| formula | symmetry | case | method | remark | result | experiment |
|---|---|---|---|---|---|---|
| HgAg<sub>4</sub> intermetallic | Immm, #71 | - | optPBE-vdW | - | volume 19.1 Å³/atom | - |
| Zr<sub>2</sub>Ni<sub>12</sub>Si<sub>7</sub> (zirconium nickel silicide) | P-3, #147 | -3.6% biaxial strain in the (11-20) plane | PET-OMAD-S (machine-learned potential) | - | volume 11.7 Å³/atom | - |
| InScSe<sub>2</sub> (indium scandium selenide) | P4/mmm, #123 | - | PET-OMat-S (machine-learned potential) | - | shear modulus (Hill average) 19.89 GPa; Young's modulus (Hill average) 53.41 GPa; elastic constant C11 79.50 GPa; elastic constant C12 53.66 GPa; elastic constant C13 32.04 GPa; elastic constant C33 115.1 GPa | - |
| Sr2Ag2CoO2Se2 | I4/mmm | - | DFT-r2SCAN | doubtful: it includes the strain energy of another functional's geometry | formation energy -1.46 eV/atom | - |
| IrSi (iridium silicide) | P2<sub>1</sub>/c, #14 | +2.4% biaxial strain in the (001) plane | DFT-r2SCAN | - | lattice constant a 4.715 Å; lattice constant b 4.646 Å; lattice constant c 5.688 Å; density 12.98 g/cm³; mean distance to the nearest neighbour 2.401 Å; shortest distance from Ir to its first shell of neighbours 2.401 Å | unstrained IrSi (MnP type, Pnma): density 13.067 g/cm³ (X-ray density) |
| NaCl-type ScSe | - | -4.5% biaxial strain in the (111) plane | SevenNet-0 (machine-learned potential) | - | volume 20.0 Å³/atom | unstrained ScSe (Fm-3m): volume 20.09 Å³/atom (diffraction) |
| MgPd2Zn | P4/mmm | P4/mmm order with 67% unlike pairs | DFT-HSE06 | doubtful: it includes the strain energy of another functional's geometry | energy relative to the Fm-3m order -8.405 meV/atom | - |
| VNb<sub>2</sub>WSe<sub>8</sub> (vanadium niobium tungsten selenide) | Pmm2, #25 | - | r2SCAN+D3(BJ) | doubtful | spin polarisation near the Fermi level -18.26 % | - |
| CdZn2Se2Te | P3m1 | on the lattice of MgZn2Se2Te | DFT-r2SCAN | - | mean electron effective mass 0.11 m_e | - |
| Fe<sub>4</sub>B<sub>3</sub> (iron boride) | C2/c, #15 | - | DFT-PBEsol | - | lattice constant a 6.355 Å; lattice constant b 4.924 Å; lattice constant c 7.540 Å; density 7.337 g/cm³; mean distance to the nearest neighbour 1.948 Å; β of the conventional cell 101.1 ° | - |
| Na<sub>5</sub>H<sub>4</sub>F | R-3m, #166 | - | DFT-PBEsol | - | volume 13.4 Å³/atom | - |
| Cs2K2Zn4Sb3P | Cm | +0.8% uniaxial strain along [001] | SevenNet-0+D3(BJ) (machine-learned potential) | - | energy relative to the unstrained cell 0.251 meV/atom; uniaxial stress, positive in tension 0.328 GPa | - |
| SnC | R-3m | - | PET-MAD-S 1.6 (machine-learned potential) | - | volume 16.5 Å³/atom | - |
| SiI<sub>3</sub>F | Pnma, #62 | at 4.5 GPa | HSE06+D3(BJ) | - | calculated smallest direct gap 3.652 eV | - |
| C<sub>14</sub>H<sub>10</sub>N<sub>4</sub>O<sub>4</sub> | P-1, #2 | -1.6% uniaxial strain along [100] | rVV10 | - | calculated band gap 2.44 eV | - |
| In2Al4PSb5 | Cm | -2.4% biaxial strain in the (001) plane | DFT-PBEsol | - | energy relative to the unstrained cell 12.36 meV/atom; mean in-plane stress, positive in tension -2.878 GPa | - |
| Hf4ZrFe5 | P4/mmm | - | DFT (LDA) | - | volume 14.5 Å³/atom | - |
| NiCo<sub>4</sub>Ge<sub>2</sub> (nickel cobalt germanide) | R-3m, #166 | +1.5% biaxial strain in the (0001) plane | BEEF-vdW | - | net magnetic moment 0.30 μB/atom | - |
| Ca<sub>4</sub>AsSe<sub>2</sub>Cl | I4/mmm, #139 | - | DFT-r2SCAN | doubtful | mean electron effective mass 0.42 m_e | - |
| Sr<sub>2</sub>IrPtGa<sub>4</sub> intermetallic | Amm2, #38 | +0.75% biaxial strain in the (001) plane | DFT-PBEsol | - | volume 21.3 Å³/atom | - |
| CdZn<sub>2</sub>Se<sub>3</sub> (cadmium zinc selenide) | P3m1, #156 | - | B1WC | - | calculated band gap 1.70 eV | - |
| Mn<sub>3</sub>Sn intermetallic | Fm-3m, #225 | -4.5% uniaxial strain along [001] | DFT-PBEsol | not the ground state; doubtful | density 9.014 g/cm³; mean distance to the nearest neighbour 2.571 Å; shortest distance from Mn to its first shell of neighbours 2.571 Å; longest distance from Mn to its first shell of neighbours 2.571 Å; mean transverse strain -0.037 % | - |
| AgIn<sub>3</sub>Sb<sub>2</sub>Te<sub>2</sub> | P-4m2, #115 | - | vdW-DF-C09 | - | volume 34.7 Å³/atom | - |
| SrCa<sub>2</sub>Sn<sub>4</sub> intermetallic | Immm, #71 | - | DFT-r2SCAN | - | elastic Debye temperature 192.6 K | - |